{"formula": "aluminum nitride (AlN)", "sg": "P63/mmc", "case": "started as NiAs type", "expt.": "AlN (P63mc): shear modulus = 127 GPa (typical polycrystalline ceramic, density 3.23 g/cm3), Poisson's ratio = 0.24 (ceramic, substrate material), longitudinal speed of sound = 10.73 km/s (ceramic, sample density 3.254 g/cm3); AlN (hexagonal, P63mc): Young's modulus = 350 GPa (ceramic)", "xc": "DFT (PBEsol)", "polycrystalline shear modulus in the Voigt-Reuss-Hill approximation [GPa]": 184.1, "E_Hill [GPa]": 439.9, "energy difference ΔE with respect to the zincblende phase [meV per atom]": 231.1, "Poisson's ratio (Hill)": 0.195, "longitudinal acoustic velocity (polycrystalline average) [km/s]": 11.05}
{"formula": "TaNbO5", "sg": "Pmn21", "case": "-0.5% uniaxial strain along [010]", "xc": "DFT-LDA", "longest Nb–neighbour distance in the first coordination sphere [angstrom]": 2.203, "mean transverse strain ε_trans [%]": 0.092}
{"formula": "N3 Ta1 Ti1 Zr1", "sg": "P-3m1", "case": "P-3m1 order with 33% unlike pairs", "xc": "DFT (PBE)", "remark": "doubtful: it includes the strain energy of another functional's geometry", "total energy with respect to the P3m1-ordered phase [meV per atom]": -0.254}
{"formula": "Al4 Cd1 Mg1 O8", "sg": "F-43m", "case": "on the lattice of MgZnAl4O8", "xc": "DFT (PBE)", "calculated band gap [eV]": 4.02}
{"formula": "CoRhNiAl3", "sg": "P3m1", "case": "on the lattice of IrRhNiAl3", "xc": "DFT (PBEsol)", "calculated band gap [eV]": 0.00}
{"formula": "Ag1 Ga1 Y2", "sg": "P4/mmm", "case": "at 1.5 GPa", "xc": "WC", "DOS within ~0.2 eV of EF [states/eV per atom]": 0.650, "average band velocity magnitude at EF [10⁵ m/s]": 3.483}
{"formula": "fluorite cadmium(II) fluoride", "sg": "Fm-3m", "case": "-1% biaxial strain in the (111) plane", "expt.": "unstrained CdF2 (Fm-3m): band gap = 8.0 eV (approximate value)", "xc": "GW (G0W0 from PBE)", "calculated band gap [eV]": 5.34}
{"formula": "Al1 Zr1", "sg": "Pm-3m", "xc": "revTPSS", "DOS within ~0.2 eV of EF [states/eV per atom]": 1.102, "average band velocity magnitude at EF [10⁵ m/s]": 3.505}
{"formula": "β-gallia", "sg": "C2/m", "expt.": "formation enthalpy = -260.3 kcal/mol, or -2.258 eV/atom (β, 298 K)", "xc": "r2SCAN+D3(BJ)", "remark": "doubtful: it includes the strain energy of another functional's geometry", "formation energy from the elements [eV per atom]": -2.08}
{"formula": "C2 Ta1 Ti1", "sg": "R-3m", "case": "+3% biaxial strain in the (0001) plane", "xc": "PET-OMat-S (machine-learned potential)", "cell volume per atom [Å3/atom]": 11.2}
{"formula": "monazite-type bismuth(III) phosphate", "sg": "P21/c", "expt.": "BiPO4 (P21/m): volume = 13.44 Å³/atom (diffraction)", "xc": "PBE+D4", "cell volume per atom [Å3/atom]": 12.6}
{"formula": "Co6 Ge3 Si3 Zr1", "sg": "P-6m2", "xc": "DFT (r2SCAN)", "cell volume per atom [Å3/atom]": 12.4}
{"formula": "tetragonal BaTiO3", "sg": "P4mm", "case": "at 2 GPa", "expt.": "BaTiO3 (tetragonal, P4mm) at ambient pressure: smallest direct gap = 3.13 eV (single crystal, 298 K, from k^2 extrapolation, optical absorption edge)", "xc": "GW (G0W0 from PBE)", "calculated min. direct gap [eV]": 3.567}
{"formula": "hexagonal GST-147", "case": "+2% biaxial strain in the (0001) plane, other dimensions held", "expt.": "GeSb4Te7 (amorphous): optical gap = 0.5 eV (film, optical transmission)", "xc": "DFT (r2SCAN)", "calculated band gap [eV]": 0.26}
{"formula": "ordered Sn0.5Si0.5C", "sg": "R3m", "xc": "PET-OMat-S (machine-learned potential)", "bulk elastic modulus [GPa]": 157}
{"formula": "As1 S1 Sb1 Te2", "sg": "R3m", "xc": "DFT-LDA", "cell volume per atom [Å3/atom]": 25.7}